First-principles data

formula  theory  a [angstrom]  experimental value
C15 TaV2  revPBE+D3  7.004  a = 7.16 Å (diffraction)